{"compound": "InGeTe₃", "space_group": "P3̄1m, trigonal", "method": "DFT-HSE06", "computed minimum vertical band gap [eV]": 1.312}
{"compound": "NbCo3Si2", "space_group": "P4/mmm", "system": "on the lattice of NbCo3Al2", "method": "DFT (LDA)", "near-Fermi-level density of states (DOS, window half-width ≈ 0.2 eV) [states/eV per atom]": 0.858}
{"compound": "NiCoAl2", "space_group": "P4/mmm", "method": "WC", "near-Fermi-level density of states (DOS, window half-width ≈ 0.2 eV) [states/eV per atom]": 0.659, "average Fermi velocity [10⁵ m/s]": 3.835, "spin polarization ratio near the Fermi energy [%]": 0.02, "maximum atom-resolved spin moment [μB]": 0.199}
{"compound": "RbKCu₂C₄", "space_group": "P4̄m2, tetragonal", "system": "P = 4 GPa", "method": "DFT (LDA)", "computed band gap [eV]": 1.5}
{"compound": "Mg₃Pb₄S₃Se₄", "space_group": "R3m, rhombohedral", "method": "DFT-HSE06", "computed band gap [eV]": 0.7}
{"compound": "fcc Fe", "space_group": "Fm-3m", "system": "-1.5% uniaxial strain along [110], other dimensions held", "method": "AM05", "remark": "doubtful", "strain-induced change in total energy [meV/atom]": -22.99, "uniaxial tensile stress (negative in compression) [GPa]": 18.36}
{"compound": "tetragonal lanthanum vanadate", "space_group": "I4₁/amd, tetragonal", "method": "DFT-PBEsol", "shear modulus (VRH average) [GPa]": 34.82, "isotropic Young's modulus in the Voigt–Reuss–Hill (VRH) scheme [GPa]": 94.97, "c11 [GPa]": 198.8, "c12 [GPa]": 38.26, "c13 [GPa]": 77.88}
{"compound": "BaScAuTe3", "space_group": "Cmcm", "system": "-2.4% biaxial strain in the (001) plane, other dimensions held", "method": "DFT-HSE06", "computed band gap [eV]": 0.8}
{"compound": "Ge₄Te₃Se", "space_group": "Pm3̄m, cubic", "method": "MACE-MPA-0 (machine-learned potential)", "bulk modulus [GPa]": 52}
{"compound": "PtAg₃", "space_group": "Pm3̄m, cubic", "method": "r²SCAN+rVV10", "volume per atom [A^3/atom]": 16}
{"compound": "La₂HfRh₄Ge₃", "space_group": "P4̄m2, tetragonal", "system": "-2% isotropic strain within the (100) plane", "method": "DFT-r2SCAN", "near-Fermi-level density of states (DOS, window half-width ≈ 0.2 eV) [states/eV per atom]": 0.488, "strain-induced change in total energy [meV/atom]": 9.743, "average in-plane stress (σ_xx + σ_yy)/2 (tensile > 0) [GPa]": -3.945}
{"compound": "Ti₂Nb₄Mo₈AlAg", "space_group": "C2/m, monoclinic", "system": "uniaxially strained by +1.6% along [100]", "method": "r²SCAN+SOC", "near-Fermi-level density of states (DOS, window half-width ≈ 0.4 eV) [states/eV per atom]": 0.949}
{"compound": "TiAgCu2", "space_group": "Pmm2", "method": "DFT-r2SCAN", "computed band gap [eV]": 0.0}
{"compound": "MgCd₃ZnS₃Se₂", "space_group": "Cm, monoclinic", "system": "Cm ordered phase, 42% dissimilar pairs", "method": "DFT-HSE06", "a [Å]": 13.76, "b-axis lattice constant [Å]": 4.122, "cell parameter along the c axis [Å]": 10.15, "mass per unit volume [g/cc]": 4.525, "average distance from each atom to its closest neighbor [Å]": 2.472}
{"compound": "Cu₂MnGeS₄", "space_group": "I4̄2m, tetragonal", "system": "+1% isotropic strain within the (001) plane", "method": "DFT-r2SCAN", "lowest photon energy hν with α ≥ 10 μm⁻¹ [eV]": 1.956, "reflectance R at λ = 589 nm [%]": 28.99, "real part of the complex refractive index at 589 nm": 3.205, "extinction coefficient at 589 nm": 0.609, "real part of the complex refractive index at 193 nm": 2.197, "extinction coefficient at 193 nm": 1.554}
{"compound": "TiGe₂ (titanium digermanide)", "space_group": "Pnma, orthorhombic", "method": "DFT-PBEsol", "remark": "doubtful: the cells may differ in a second way, such as a distortion that only some of them made, so their differences needn't come from the stated change", "near-Fermi-level density of states (DOS, window half-width ≈ 0.4 eV) [states/eV per atom]": 0.355}
{"compound": "FePt3", "space_group": "I4/mmm", "system": "-1.5% biaxial strain in the (001) plane", "method": "HSE12s", "remark": "doubtful", "volume per atom [A^3/atom]": 15, "experiment": "unstrained FePt3 (Pm-3m): volume = 14.42 Å³/atom (diffraction)"}
{"compound": "Zr₄Ir₂Co", "space_group": "R3̄m, rhombohedral", "system": "+2% isotropic strain within the (0001) plane", "method": "DFT-PBEsol", "(0001) out-of-plane strain [%]": -2.475}
{"compound": "VPd3", "space_group": "P63/mmc", "method": "PET-OMat-S (machine-learned potential)", "bulk modulus [GPa]": 167, "experiment": "VPd3 (I4/mmm): bulk modulus = 180.3 GPa (ultrasonic sound velocities at 10 MHz)"}
{"compound": "Cs₂LiRuC₆N₆", "space_group": "Fm3̄m, cubic", "method": "DFT-PBEsol", "a [Å]": 10.67, "mass per unit volume [g/cc]": 2.900, "average distance from each atom to its closest neighbor [Å]": 1.618}
{"compound": "FeCoSn", "space_group": "P3m1, trigonal", "method": "PBEsol+DMFT", "largest lasting magnetic moment of any d shell in the paramagnetic regime [μB]": 2.513, "max. instantaneous d moment [μB]": 2.711}
{"compound": "Ru3Ni", "space_group": "Imm2", "method": "DFT-PBEsol", "lowest q = 0 optical phonon frequency ν_opt (minus sign if imaginary) [1/cm]": 145.8}
{"compound": "Cd4Se2STe", "space_group": "P1", "system": "P1 order with 80% unlike pairs", "method": "Stillinger-Weber (force field)", "polycrystalline transverse sound velocity [km/s]": 2.290, "elastic Debye temperature θ_D [K]": 248.4}
{"compound": "PbIBr₂", "space_group": "C2/m, monoclinic", "method": "GLLB-SC", "computed band gap [eV]": 1.8}
{"compound": "MoSeTe", "space_group": "P3m1, trigonal", "method": "r²SCAN+rVV10", "volume per atom [A^3/atom]": 23}
{"compound": "BaTiRuO₆", "space_group": "P312, trigonal", "method": "DFT-PBEsol", "magnetic moment per atom [μB/atom]": 0.2}
{"compound": "Ge₂SiN₄", "space_group": "I4̄2d, tetragonal", "system": "uniaxially strained by -1% along [001]", "method": "DFT-PBEsol", "lowest photon energy hν with α ≥ 10 μm⁻¹ [eV]": 4.415, "reflectance R at λ = 589 nm [%]": 17.46, "real part of the complex refractive index at 589 nm": 2.436, "extinction coefficient at 589 nm": 0.000, "real part of the complex refractive index at 193 nm": 2.870, "extinction coefficient at 193 nm": 1.079}
{"compound": "YScCu₂O₄", "space_group": "P3̄m1, trigonal", "system": "-2.4% isotropic strain within the (0001) plane", "method": "SevenNet-l3i5 (machine-learned potential)", "strain-induced change in total energy [meV/atom]": 8.845, "average in-plane stress (σ_xx + σ_yy)/2 (tensile > 0) [GPa]": -4.239}
{"compound": "Fe₂Pt₅Ni₃", "space_group": "C2/m, monoclinic", "method": "DFT-PBEsol", "formation enthalpy [eV/atom]": -0.1}
{"compound": "pyrite-type silica", "method": "r²SCAN+D3(BJ)", "remark": "doubtful: it includes the strain energy of another functional's geometry", "formation enthalpy [eV/atom]": -2.5, "experiment": "SiO2 (α-quartz): formation enthalpy = -910.7 kJ/mol (298 K, assessed for consistency with phase equilibria)"}
{"compound": "Y₂CoCuO₆", "space_group": "R3̄, rhombohedral", "method": "DFT-PBEsol", "magnetic moment per atom [μB/atom]": 0.2}
{"compound": "Au2PbGa2", "space_group": "P63/mmc", "method": "DFT-HSE06", "lowest q = 0 optical phonon frequency ν_opt (minus sign if imaginary) [1/cm]": 25.29}